First-principles data

Within DFT-HSE06, ordered ReO3-type FeZrF₆ is found to have a calculated smallest direct gap of 3.52 eV.

Within DFT-HSE06, Lu₂Mn₃Se₆ (space group No. 21) is found to have a calculated smallest direct gap of 1.05 eV.

Experiment gives ZrIrSb (F-43m) a smallest direct gap of 1.9 eV (powder, diffuse reflectance). Within r2SCAN+rVV10, ZrIrSb (space group F-43m) is found to have a calculated smallest direct gap of 2.14 eV.

Within DFT-HSE06, K₂PdI₆ (space group No. 225) is found to have a calculated smallest direct gap of 0.32 eV.

Within DFT-HSE06, β-BaCu₄S₃ is found to have a calculated smallest direct gap of 1.16 eV.

CaCN2 (space group R-3m) was studied in DFT-r2SCAN, where its calculated smallest direct gap equals 4.84 eV.

TiSnF₈ (space group No. 31) was studied in DFT-HSE06, where its calculated smallest direct gap equals 5.99 eV.

LiLaAg2P2 (space group P-3m1) was studied in DFT-HSE06, where its calculated smallest direct gap equals 1.38 eV, its crystal density equals 6.24 g/cm^3 and its energy relative to the most stable decomposition products equals -19 meV atom⁻¹.

Within DFT-HSE06, LiGdW2O8 (space group P2/c) is found to have a calculated smallest direct gap of 5.31 eV and a crystal density of 7.30 g/cm^3.

Within r2SCAN+rVV10, Cs2PdSe4 (space group Pmna) is found to have a calculated smallest direct gap of 0.98 eV.

Within DFT-HSE06, ordered TlI₀.₅Br₀.₅ (space group No. 225) is found to have a calculated smallest direct gap of 2.39 eV.

Within r2SCAN+rVV10, Li2ZnI4 (space group Pnma) is found to have a calculated smallest direct gap of 3.75 eV.